Computed values

Calculations on chalcostibite-type copper antimony diselenide (+3% biaxial strain parallel to (001)) with MACE-MPA-0 (machine-learned potential) yield a cell volume per atom of 25 Å³/atom.

Calculations on ordered Na₀.₅Li₀.₅Ta₀.₅Nb₀.₅O₃ (space group R3) with PET-OMAD-S (machine-learned potential) yield a cell volume per atom of 11 Å³/atom.

With DFT-PBE, we obtain for ordered LiTa₀.₅Nb₀.₅O₃ (space group R3̄) (-1.5% biaxial strain parallel to (112̄0)) a cell volume per atom of 11 Å³/atom.

With MACE-MPA-0 (machine-learned potential), we obtain for Li₂MnV₃O₈ (space group R3m) (pressure: 2 GPa, input structure: R3m) a cell volume per atom of 11 Å³/atom.

Calculations on SnZnSe₂ (space group P4/mmm) with DFT-PBE yield a cell volume per atom of 22 Å³/atom.

With DFT-PBEsol, we obtain for Sc₂O₂Se (space group I4/mmm) a cell volume per atom of 14 Å³/atom.

With revPBE, we obtain for TaMo (space group Pm-3m) (+0.5% biaxial strain in the (111) plane) a cell volume per atom of 17 Å³/atom.

With GFN1-xTB (tight binding), we obtain for ordered Si₀.₅Ge₀.₅ (space group R3m) a cell volume per atom of 23 Å³/atom.

Calculations on ordered Cd₀.₅Zn₀.₅Te (space group P4̄m2) with DFT-PBE yield a cell volume per atom of 32 Å³/atom.

Calculations on PdO₂ (palladium dioxide) (space group Fm3̄m) with DFT-PBE yield a cell volume per atom of 10 Å³/atom.

Calculations on InGaAsSb (space group R3m) with MACE-MPA-0 (machine-learned potential) yield a cell volume per atom of 30 Å³/atom.

Calculations on ordered Sc₀.₄In₀.₄Al₀.₂N (space group C2/m) ([010] axis strained uniaxially by -0.75%) with DFT-PBEsol yield a cell volume per atom of 11 Å³/atom.

Calculations on ordered In₀.₅Ga₀.₅ (space group Aem2) ([001] axis strained uniaxially by -1.2%) with DFT (r2SCAN) yield a cell volume per atom of 24 Å³/atom.

With MACE-MPA-0 (machine-learned potential), we obtain for Nb₆AsP₅ (space group Imm2) a cell volume per atom of 16 Å³/atom.

Calculations on zinc blende ZnS (space group F-43m) (+1% biaxial strain in the (001) plane) with DFT-PBEsol yield a cell volume per atom of 20 Å³/atom. Experiment gives unstrained ZnS (F-43m) a volume of 19.78 Å³/atom (diffraction).

Calculations on ordered Ta₀.₅Nb₀.₅C (space group Cm) ([001] axis strained uniaxially by -0.5%) with PET-OMat-S (machine-learned potential) yield a cell volume per atom of 11 Å³/atom.